{"compound": "BiVO4", "space_group": "Pnna", "method": "DFT-PBEsol", "calculated widest gap near the Fermi level [eV]": 2.132, "calculated gap between filled and empty levels [eV]": 2.132}
{"compound": "BaAl2O4", "space_group": "P6322", "system": "As substituting for O (5-fold site), 1 in 24", "method": "vdW-DF2", "calculated widest gap near the Fermi level [eV]": 2.461, "calculated gap between filled and empty levels [eV]": 0.000, "expt.": "BaAl2O4 (P63): optical gap = 6.5 eV (roughly, at 10 K, by ultraviolet excitation spectroscopy, on a powder)"}
{"compound": "GdTlS₂", "space_group": "R-3m, #166", "system": "neutral interstitial Cu (Cuᵢ), 28-atom cell", "method": "DFT-PBEsol", "calculated widest gap near the Fermi level [eV]": 0.971, "calculated gap between filled and empty levels [eV]": 0.000}
{"compound": "InGa₂Al₄N₇", "space_group": "R3m, #160", "method": "r2SCAN+D3(BJ)-ATM", "calculated widest gap near the Fermi level [eV]": 1.768, "calculated gap between filled and empty levels [eV]": 1.768}
{"compound": "Ga₃AlAs₄", "space_group": "R3m, #160", "system": "substitutional Pb impurity at the Al site (Pb_{Al}) (site 2 of 2), 1 in 6", "method": "hybrid DFT (HSE06)", "remark": "doubtful: differences from other cells or methods may come from unequal k-meshes, smearings or other settings", "calculated widest gap near the Fermi level [eV]": 0.709, "net spin moment of the cell [μB]": 1, "largest spin moment on one atom [μB]": 0.103, "expt.": "Ga0.75Al0.25As (alloy, F-43m): band gap = 1.81 eV (film, 300 K, direct, reflectivity)"}
{"compound": "HfVF₆", "space_group": "Fm-3m, #225", "method": "DD-r2SCANH", "remark": "doubtful", "calculated widest gap near the Fermi level [eV]": 6.441}
{"compound": "double perovskite Ba₂UZnO₆", "system": "substitutional Sr impurity at the Ba site (Sr_{Ba}), 1 in 8", "method": "DFT (r2SCAN)", "calculated widest gap near the Fermi level [eV]": 1.931, "calculated gap between filled and empty levels [eV]": 1.931}
{"compound": "Sr₂HgO₂Br₂", "space_group": "C2/m, #12", "method": "DFT (LDA)", "calculated widest gap near the Fermi level [eV]": 3.125, "calculated gap between filled and empty levels [eV]": 3.125}